Formula & Symmetry & System & Functional & Remark & Result & measured \\
\hline
Li₂SnI₄ & P1̄ & neutral Li self-interstitial, 35-atom supercell, elemental reference states & r2SCAN meta-GGA & doubtful: it includes the strain energy of another functional's geometry & energy of formation -0.33 eV & - \\
Bi5SbS3Te6 & Cm & sheet, 1 layer & HISS+SOC & doubtful & E_vac − E_CBM 4.96 eV & - \\
PtPdCu₂(110) & Fm3̄m & thickness t = 4.2 Å & r2SCAN meta-GGA & - & electron work function 5.18 eV & - \\
Hf₂Si(101̄0) & P6̄2m & thickness t = 12.5 Å & DFT (PBEsol) & - & surface energy per unit area 2.35 J m-2 & - \\
K₂AgSb & Cmcm & - & HSE06 hybrid DFT & - & atomic volume 34.9 Å³ per atom & K2AgSb (C2221): volume = 33.97 Å³/atom (diffraction) \\
VPO5 & - & neutral V vacancy in a sheet, 28-atom cell & r2SCAN+D3(BJ) & doubtful & calculated largest spacing between adjacent energy levels near the Fermi level 1.053 eV & - \\
majindeite (Mg₂Mo₃O₈) & - & Mg-site Sr (4-fold site), 1/4 substitution & DFT (PBEsol) & doubtful: this method may have relaxed the cell to another structure than the given one & electronic DOS in a window of about ±0.4 eV centered on the Fermi energy 0.096 states/eV per atom & - \\
VRhNi₂ & P4/mmm & - & r2SCAN+rVV10 & - & atomic volume 11.7 Å³ per atom & - \\
ordered In₀.₈Ga₀.₂As₀.₂Sb₀.₈(100) & Imm2 & thickness t = 9.0 Å & HSE06 hybrid DFT & - & E_vac − E_CBM 3.82 eV & - \\
rock salt SrS(110) & Fm3̄m & thickness t = 6.3 Å & HSE06 hybrid DFT & - & calculated energy band gap 2.22 eV & bulk SrS (Fm-3m): band gap = 4.1 eV (298 K) \\
TiMn₂O₆ & P3̄1m & - & r2SCAN meta-GGA & not the ground state & maximum local spin moment 2.580 μ_B & - \\
TiReMoS₃Se₃ & Cm & - & DFT-LDA & - & formation energy -0.92 eV per atom & - \\
Ca₆AgGa₅(010) & Cmmm & thickness t = 23.0 Å & HSEsol & doubtful: it includes the strain energy of another functional's geometry & surface energy per unit area 0.82 J m-2 & - \\
TiIrCo₂ & P4/mmm & Ti-site Zr, 1/8 substitution & HSE06 hybrid DFT & - & energy of substitution 0.37 eV & - \\
MgY3Ag4 & P4/mmm & neutral Y vacancy (site 1 of 3), 32-atom cell & r2SCAN meta-GGA & - & electronic DOS in a window of about ±0.4 eV centered on the Fermi energy 0.684 states/eV per atom & - \\
AgCu2PS4 & Pmn21 & Mn substituting for P, 1 in 4 & TM & doubtful & calculated largest spacing between adjacent energy levels near the Fermi level 0.246 eV & - \\